Simulation summary

Compound; Theory; Average volume per atom [Å³/atom]; experiment
vacancy-ordered double perovskite Rb2PtI6; LAK; 41.4; volume = 39.20 Å³/atom (diffraction)